Computed values

Task: estimate the r2SCAN result for the (11-20) surface of Cu2HfP2 [P-3m1] (9.4 Å film).
Answer: N(E) within ~0.2 eV of E$_F$ 0.152 states/eV per atom

Q: What does r2SCAN+SOC give for orthorhombic Pd1 Ta3(100) [Cmmm] (5.2 Å thick layer)?
A: The N(E) within ~0.2 eV of E$_F$ is 1.048 states/eV per atom.

Q: What does LDA give for monoclinic Bi2 O10 Se3 [C2/c] (remark: doubtful: it includes the strain energy of another functional's geometry)?
A: The heat of formation is -1.24 eV atom⁻¹.

Q: What does HSE06 give for Al on the Ti site in δ′-Ti$_2$N (on 1 of 20 sublattice sites)?
A: The N(E) within ~0.4 eV of E$_F$ is 0.304 states/eV per atom.

Task: estimate the LDA result for an ultrathin sheet of monoclinic Al1 Cr1 Se3 [P2$_1$/m] (N = 2 layers).
Answer: ionization potential (IP) 5.71 eV

Task: estimate the r2SCAN result for a neutral Ga-on-In antisite in In2Ga4AlSb7 [Imm2] (28-atom cell).
Answer: calculated largest gap near E$_F$ 0.278 eV and calculated E$_{gap}$ (HOMO-LUMO) 0.278 eV

Task: estimate the PBEsol result for monoclinic Cu1 Ni3 Sb1 Sn2 [Cm].
Answer: N(E) within ~0.2 eV of E$_F$ 0.442 states/eV per atom, Hill shear modulus 45.42 GPa, modulus of elasticity (Hill average) 120.8 GPa, Voigt-Reuss-Hill Poisson ratio ν$_{VRH}$ 0.330, v$_L$ (polycrystal) 4.543 km/s and transverse acoustic velocity v$_T$ in polycrystalline form 2.287 km/s

Task: estimate the r2SCAN result for a neutral F monovacancy in rhombohedral Ag1 F2 H1 [R$\bar{3}$m] (32-atom host supercell, chemical potentials taken from the elemental phases).
Answer: E$_f$ 4.23 eV

Q: What does r2SCAN+rVV10 give for trigonal I1 O6 Rh1 Sr1(11$\bar{2}$0) [P312] (10.4 Å thick layer)?
A: The E$_{vac}$ − E$_{CBM}$ is 4.66 eV.

Q: What does HSE12s give for a neutral Y interstitial in Y3Pd2 [P4/mbm] (30-atom cell) (remark: doubtful: a label or description may not fit the structure that was computed)?
A: The N(E) within ~0.4 eV of E$_F$ is 0.776 states/eV per atom.

Q: What does PBEsol give for Cr on the Mo site (site 2 of 2) in triclinic Cu3 Mo2 O9 [P$\bar{1}$] (on 1 of 4 sublattice sites) (remark: doubtful: the moment doesn't fit the electron count, so bands are partly filled on this k-mesh)?
A: The N(E) within ~0.4 eV of E$_F$ is 0.237 states/eV per atom, the near-E$_F$ spin polarization is 13.90 %, the total spin magnetic moment of the cell is 3.838 μB and the highest spin magnetic moment among all atomic sites is 0.526 μB.

Q: What does r2SCAN give for a neutral P monovacancy in orthorhombic Hf1 Ni1 P1 [Pnma] (24 atoms/cell)?
A: The N(E) within ~0.4 eV of E$_F$ is 0.479 states/eV per atom.

Task: estimate the HLE17 result for Rb2Be8AsP5 [P2/m].
Answer: hole conductivity effective mass (directional harmonic mean) 0.452 m_e

Task: estimate the PET-MAD-S 1.6 (machine-learned potential) result for orthorhombic Ge4 Y3 [Cmcm].
Answer: heat of formation -0.88 eV atom⁻¹

Task: estimate the PBEsol result for Ta substituting for Cu in triclinic CuWO4 [P-1] (1 in 4) (remark: not the ground state).
Answer: a-axis lattice constant 4.678 Å, lattice constant b 4.948 Å, unit-cell edge length c 5.770 Å, average distance from the dopant site to its 4 nearest neighbors 1.975 Å and ΔV$_{atom}$/V$_{atom}$ 0.649 %

Q: What does MS-PBEl give for the (110) surface of NbFe2In [Fm-3m] (8.6 Å film)?
A: The work function is 4.27 eV.

Task: estimate the HISS result for Pb2HgS2I2 [C2/m].
Answer: calculated direct band gap 3.358 eV and hole conductivity effective mass (directional harmonic mean) 3.228 m_e

Task: estimate the PBEsol result for orthorhombic Pd1 S1 Sn1 [Pca2$_1$].
Answer: Hill shear modulus 49.45 GPa, modulus of elasticity (Hill average) 129.4 GPa, Voigt-Reuss-Hill Poisson ratio ν$_{VRH}$ 0.308, v$_L$ (polycrystal) 4.880 km/s, transverse acoustic velocity v$_T$ in polycrystalline form 2.570 km/s and Debye temperature Θ$_D$ from the average sound velocity 320.5 K

Q: What does PBEsol give for cubic In1 Ti3 [Fm$\bar{3}$m]?
A: The a-axis lattice constant is 6.541 Å, the ρ is 6.133 g/cm³, the average nearest-neighbor distance is 2.832 Å and the smallest interatomic separation is 2.832 Å.

Q: What does PBEsol give for a neutral Ti antisite on the Mo site in triclinic Mo1 Ti4 [P$\bar{1}$] (30 atoms/cell)?
A: The N(E) within ~0.4 eV of E$_F$ is 1.513 states/eV per atom.

Measurements on P2 Zn1 (P43212) find a smallest direct gap of 2.46 eV (at an unstated temperature).
Task: estimate the HISS result for orthorhombic P2 Zn1 [Pna2$_1$].
Answer: calculated direct band gap 2.879 eV

As measured, O2 Sr1 Zn1 (Pnma) has a band gap of 3.95 eV (nanostructure, optical absorption edge).
Q: What does HSE06 give for trigonal O2 Sr1 Zn1(10$\bar{1}$0) [P3$_1$21] (11.4 Å thick layer)?
A: The calculated direct band gap is 3.515 eV.

Q: What does PBEsol give for BaAuZn2Si [I4mm]?
A: The mean atomic volume is 20.7 Å³ per atom.

Task: estimate the r2SCAN+SOC result for Zn on the Al site (next to 4 N) in hexagonal Al3 As1 N2 [P6$_3$mc] (on 1 of 24 sublattice sites) (remark: doubtful: it includes the strain energy of another functional's geometry).
Answer: ΔE$_{sub}$ 0.64 eV

Q: What does HSEsol give for a neutral Zn monovacancy (site 2 of 6) in monoclinic Ga1 Mg3 Zn8 [Cm] (36 atoms/cell)?
A: The N(E) within ~0.4 eV of E$_F$ is 0.256 states/eV per atom.

Task: estimate the SevenNet-0 (machine-learned potential) result for Ru4IrNiAl4 [P4mm].
Answer: bulk elastic modulus 205 GPa

Task: estimate the PBEsol result for rhombohedral Lu1 Na1 Po2(11$\bar{2}$0) [R$\bar{3}$m] (4.4 Å thick layer).
Answer: γ$_{surf}$ 0.39 J/m²

Task: estimate the LDA result for a neutral Cd monovacancy (site 5 of 8) in rhombohedral Cd8 S6 Se1 Te1 [R3m] (48-atom host supercell, chemical potentials taken from the elemental phases) (remark: doubtful: it includes the strain energy of another functional's geometry).
Answer: E$_f$ 4.06 eV

Task: estimate the r2SCAN result for Zr8C5N3 [R-3m].
Answer: a-axis lattice constant 6.599 Å and unit-cell edge length c 16.17 Å

Task: estimate the HISS result for monoclinic N1 Nb1 O3 Zr1(100) [P2$_1$] (10.0 Å thick layer).
Answer: calculated E$_g$ 4.50 eV

Q: What does PBEsol give for a (010)-cut slab of In1 Nb2 Ti2 (approximately 11 Å thick, indexed in the ordered unit cell, with Al on the outermost In sites)?
A: The N(E) within ~0.2 eV of E$_F$ is 1.256 states/eV per atom, the near-E$_F$ spin polarization is 3.22 % and the highest spin magnetic moment among all atomic sites is 0.117 μB.

Task: estimate the vdW-DF3-opt1 result for a neutral Ba monovacancy in tetragonal Ba2 Pd4 Sb3 Sc1 [P$\bar{4}$m2] (30 atoms/cell).
Answer: N(E) within ~0.4 eV of E$_F$ 0.590 states/eV per atom